DFT results

## Nb3ReS4Se4 (P3m1)
r²SCAN results
electronic density of states near the Fermi level (within about 0.4 eV): 0.644 states/eV per atom

## ordered Zr0.25Ti0.75O2 (P-4m2), at 12 GPa
rigid-ion Morse (force field) results
V/N: 11.5 A^3/atom

## PdGe2 (I4/mcm)
r²SCAN results
electronic density of states near the Fermi level (within about 0.2 eV): 0.379 states/eV per atom

## Na2CdSn (P63/mmc)
PET-OMat-S (machine-learned potential) results
V/N: 28.6 A^3/atom
experimental value: volume 27.25 Å³/atom (diffraction)

## Co2GeS2Se (P21), +2.4% biaxial strain in the (010) plane
PBEsol results
longest center-to-vertex distance in the Se coordination polyhedron: 2.416 angstrom
ε_⊥ (normal to the (010) plane): -0.829 %

## orthorhombic strontium zirconate (Pnma), -0.75% uniaxial strain along [010]
rigid-ion Morse (force field) results
strain energy per atom: 0.702 meV/atom
uniaxial stress σ (positive in tension): -2.154 GPa

## cubic Laves phase MgZn2, -1% biaxial strain in the (001) plane
revPBE results
electronic density of states near the Fermi level (within about 0.2 eV): 0.232 states/eV per atom

## In3Li5O4 (C2/m)
PBEsol results
electronic density of states near the Fermi level (within about 0.4 eV): 0.161 states/eV per atom

## Hf2SnGeO8 (Immm), -2.4% biaxial strain in the (001) plane
PBE results
CBM effective mass: 0.36 m0

## GeSiN2O (Cc), Cc order with 71% unlike pairs
PBE+D3 results
calculated bandgap energy: 3.88 eV

## TaVN2 (Pmm2)
PBEsol results
remark: doubtful: it includes the strain energy of another functional's geometry
formation enthalpy: -1.31 eV per atom

## InGaZnO4 (R3m), +1.5% biaxial strain in the (0001) plane
PET-OMAD-S (machine-learned potential) results
V/N: 11.9 A^3/atom

## Zr4PtZn (C2/m)
PBEsol results
formation enthalpy: -0.46 eV per atom

## BaAg2O2 (I41/amd), +0.5% biaxial strain in the (110) plane
PET-OMat-S (machine-learned potential) results
V/N: 19.4 A^3/atom

## Sn2SiGeO8 (Pmmm)
AM05 results
direction-averaged hole mass m_h (harmonic mean): 1.779 m0

## iron(II) oxide (I-4m2)
PBE+U results
largest atomic spin magnetic moment: 3.347 μ_B
experimental value: FeO (Fm-3m): ordered moment 4.03 μB (for Fe, for the composition Fe₀.₉₉O, at 8 K, by neutron diffraction, on a powder)

## Ba2LaTaO6 (C2/m)
LDA results
calculated smallest direct gap: 3.681 eV

## Pt4AgZnIn2 (P4/mmm)
PET-OMat-S (machine-learned potential) results
remark: without LO-TO splitting
maximum zone-center phonon frequency (no LO-TO splitting): 185 cm^-1

## lead metagermanate (Pm-3m)
PBE results
bulk modulus B_0: 161 GPa
experimental value: bulk modulus 196 GPa (powder, Birch-Murnaghan fit to diamond-anvil-cell P-V data)

## MgTiO3 (C2/m), +3% biaxial strain in the (001) plane
PBEsol results
V/N: 10.8 A^3/atom
experimental value: unstrained MgTiO3 (R-3): volume 10.25 Å³/atom (diffraction)

## RbSn2P3O12 (R-3), +0.8% uniaxial strain along [0001]
r²SCAN results
unit-cell parameter a: 8.310 angstrom
lattice parameter c: 24.30 angstrom
density: 4.166 g/cm³
mean nearest-neighbour (NN) spacing: 1.662 angstrom
d_min(Sn–first shell): 2.027 angstrom
longest center-to-vertex distance in the Sn coordination polyhedron: 2.048 angstrom
experimental value: unstrained RbSn2P3O12 (NASICON type, R-3): density 4.187 g/cm³ (single crystal, 298 K, X-ray density, single-crystal X-ray diffraction); unstrained RbSn2P3O12 (R-3): a = 8.34, c = 24.007 Å (293 K, diffraction)

## LiBaGaF6 (P-31c), +0.5% uniaxial strain along [0001]
SevenNet-0+D3(BJ) (machine-learned potential) results
strain energy per atom: 0.064 meV/atom
uniaxial stress σ (positive in tension): 0.274 GPa

## Fe3CoPtNi (P3m1), -1.5% biaxial strain in the (0001) plane
EAM (force field) results
V/N: 11.2 A^3/atom

## ordered WSe1.5Te0.5 (Imm2), -0.5% biaxial strain in the (010) plane
PBE+D3(BJ) results
remark: doubtful
direction-averaged hole mass m_h (harmonic mean): 0.571 m0